Simulation summary

According to RPBE, tausonite (TiSrO3) has a computed smallest direct gap of 2.182 eV. When it is measured, the smallest direct gap is 3.75 eV (perovskite, ellipsometry).

According to r²SCAN, tetragonal GeCuPF (space group P4/mmm) has a volume of 14.6 Å³ per atom.

At the rev-vdW-DF2 level, monoclinic MoWTe4 (space group Cm) shows a volume of 25.8 Å³ per atom.

According to r²SCAN, trigonal InBPAs (space group P3m1) (-1.6% biaxial strain in the (10-10) plane) has a density of states within about 0.2 eV of the Fermi level of 0.032 states/eV per atom.

According to RPBE, rhombohedral Ga3InP4 (space group R3m) (+2.4% uniaxial strain along [1-100]) has a hole mass (harmonic mean over directions) of 0.209 m_e.

According to PBEsol, orthorhombic Hf2ZrPb3O9 (space group Amm2) has a formation energy of -2.63 eV per atom.

According to PBE, InAlGaAs3 (space group Cm) (remark: doubtful: the gap is so narrow that the bands may be inverted) has an electron effective mass of 0.03 electron masses.

At the r2SCAN+SOC level, orthorhombic Sn2Zn3Ag3 (space group Pmm2) shows a computed band gap of 0.00 eV.

At the PBE level, monoclinic Ta3NbP4 (space group Pm) (+2.4% uniaxial strain along [100]) shows a computed band gap of 0.00 eV.

According to PBEsol, a sheet of GeS (+2.4% uniaxial strain in its plane, at right angles to a shortest lattice vector, other dimensions held) has an ionization energy of 4.77 eV.

At the GFN1-xTB (tight binding) level, Mo3WS8 (space group Imm2) shows an electron effective mass of 0.84 electron masses.

At the GFN1-xTB (tight binding) level, rhombohedral GeSi2N4 (space group R3m) shows a volume of 9.4 Å³ per atom.